DFT results

1. Ba4SrAu2S4O4 (Immm): GW (G₀W₀@r2SCAN) calculated band gap 2.2 eV
2. PbGe (C2/m), 2 GPa: HSE06 calculated band gap 0.0 eV
3. ScTi2InC (P4/mmm): HISS+SOC calculated band gap 0.0 eV
4. In2GaSb3 (P3m1): TASK (remark: doubtful: so small a gap may close between the k-points) calculated band gap 0.0 eV
5. Sc3InAl2N6 (Pmmm): DSH calculated band gap 2.1 eV
6. diyttrium triselenide (P-3m1): LC-ωPBE calculated band gap 6.3 eV
7. CdZn3SeS2Te (Cm): HSE06 calculated band gap 1.3 eV
8. chalcopyrite silver gallium ditelluride, uniaxially strained by -1.5% along [110]: evGW@r2SCAN calculated band gap 1.3 eV; vs observed: unstrained AgGaTe2 (chalcopyrite, I-42d): band gap = 1.32 eV (300 K)
9. gallium monophosphide (Pa-3): HSEsol calculated band gap 0.8 eV; vs observed: GaP (F-43m): band gap = 2.26 eV (300 K)
10. K3CrMo2O6 (C2/m): HSE06 (remark: not the ground state; doubtful: the cell isn't fully relaxed) calculated band gap 0.4 eV
11. Ba2CuO3 (Immm): LDA+U calculated band gap 0.0 eV
12. B3PAsSb (P3m1), +0.8% uniaxial strain along [0001]: sX-LDA calculated band gap 0.7 eV